1. Rb2CdFeF6 (P4/mmm): PBE+U volume per atom 16.8 A^3/atom
2. tantalum diselenide (TaSe2) (P63/mmc): DFT-LDA density of electronic states g(E) within roughly 0.2 eV on either side of the Fermi level 0.835 states/eV per atom
3. TiCrC2 (R-3m), biaxially strained by -1.6% in the (11-20) plane: GGA-PBEsol density of electronic states g(E) within roughly 0.2 eV on either side of the Fermi level 0.490 states/eV per atom, mean carrier speed at the Fermi energy 2.886 10⁵ m/s, E_strain 9.898 meV atom⁻¹, mean in-plane normal stress in the tension-positive convention -11.00 GPa
4. 4H-Ag (P63/mmc): GGA-PBE lowest zone-centre optic mode frequency (negative when imaginary) 46.64 1/cm
5. Cs2AlGaS4 (C2), biaxially strained by -1.2% in the (001) plane: rev-vdW-DF2 me* 0.37 m₀
6. La2CoHfO6 (Fm-3m), same cell size and shape as La2CoTiO6: GGA-PBEsol density of electronic states g(E) within roughly 0.2 eV on either side of the Fermi level 0.287 states/eV per atom, electron spin polarization in an energy window around EF 83.52 %, maximum local spin moment 0.831 Bohr magnetons
7. SmLa (R-3m): GGA-PBE density of electronic states g(E) within roughly 0.2 eV on either side of the Fermi level 4.165 states/eV per atom, mean carrier speed at the Fermi energy 1.176 10⁵ m/s, electron spin polarization in an energy window around EF 67.24 %, maximum local spin moment 5.791 Bohr magnetons
8. BiGe2SbS5, sheet, +1.5% biaxial strain in its plane: HSEsol (remark: doubtful) E_vac − E_VBM 6.03 eV
9. Sn3Si4Ge7 (R3m): GFN1-xTB (tight binding) volume per atom 25.0 A^3/atom
10. GeSc2Se2Te2 (I-4m2), biaxially strained by +1% in the (001) plane: r²SCAN harmonic average of the effective mass of holes over crystal directions 0.243 m₀, E_strain 2.182 meV atom⁻¹, mean in-plane normal stress in the tension-positive convention 1.367 GPa
11. YScB2N4 (Cm): SevenNet-0 (machine-learned potential) heat of formation -1.06 eV/atom
12. Li7TaO6 (R3): PBE0@PBE computed minimum direct energy gap 7.369 eV
13. NaLiSe2 (P63/mmc): PBE+D3(BJ) (remark: doubtful: it includes the strain energy of another functional's geometry) energy difference ΔE with respect to the P3m1 arrangement having 50% dissimilar-atom pairs -8.439 meV atom⁻¹
14. Au2Ga3AlP6 (Cm): PET-OMat-S (machine-learned potential) bulk modulus B 71 GPa
15. SnSi4C5 (R3m): GGA-PBE heat of formation 0.05 eV/atom
16. KAuRe2O8 (I-4): GGA-PBEsol volume per atom 14.9 A^3/atom
17. rock-salt yttrium nitride (Fm-3m): PET-OMat-S (machine-learned potential) volume per atom 14.7 A^3/atom; vs experiment: volume 14.65 Å³/atom (diffraction)
18. SrFe2SnO6 (P4/mmm): HSE net spin moment 0.82 μ_B/atom
19. zirconium titanate (ZrTiO4) (R-3m): PET-OMAD-S (machine-learned potential) volume per atom 10.0 A^3/atom
20. Ge2CO2 (I-4m2), biaxially strained by -0.5% in the (001) plane: PBE0@PBE computed band gap Eg 3.51 eV
21. HfWO5 (Pc), [010], [100] shear strain component = +3%: LAK computed minimum direct energy gap 1.405 eV
22. BaSrZr2O6 (Imm2), at 4 GPa: r²SCAN unit-cell parameter a 5.843 Å, b 8.219 Å, cell length c 5.866 Å, ρ 5.934 g/cm3, nearest-neighbor distance averaged over all atoms 2.186 Å, minimum distance from Sr to its nearest neighbors 2.550 Å
23. GaAlO3 (R3c): GGA-PBE configurational energy (R32 ordering taken as zero) -6.400 meV atom⁻¹
24. In2AuP3 (P3m1): PET-OMAD-S (machine-learned potential) lowest zone-centre optic mode frequency (negative when imaginary) 37.01 1/cm
25. antimony trisulfide (Sb2S3), 2D form, uniaxially strained by -0.8% along a shortest lattice vector: GGA-PBE nearest-neighbor distance averaged over all atoms 2.718 Å, height difference Δz between the highest and lowest atoms 6.535 Å, minimum distance from S to its nearest neighbors 2.672 Å, longest S bond length in the first coordination shell 2.905 Å, in-plane lateral strain 0.212 %
26. SnSi4C (Cm), ε_biax = -2.25% in the (010) plane, all other strains zero: GGA-PBEsol (remark: doubtful) density of electronic states g(E) within roughly 0.4 eV on either side of the Fermi level 0.108 states/eV per atom
27. Na4SnO3 (Cc), ε_biax = -2.4% in the (100) plane, all other strains zero: r²SCAN computed minimum direct energy gap 2.306 eV
28. ZrNbCl6 (Fm-3m): GGA-PBE bulk modulus B 56 GPa
29. hcp Ir (P63/mmc): GGA-PBE density of electronic states g(E) within roughly 0.2 eV on either side of the Fermi level 1.222 states/eV per atom, mean carrier speed at the Fermi energy 5.265 10⁵ m/s
30. Sr2HfNbO6 (I4/m): WC density of electronic states g(E) within roughly 0.2 eV on either side of the Fermi level 0.242 states/eV per atom
31. VPtSe2Te2 (Pm): HSE net spin moment 0.17 μ_B/atom
32. CdMgS2 (P3m1): HSE06@PBE computed band gap Eg 2.83 eV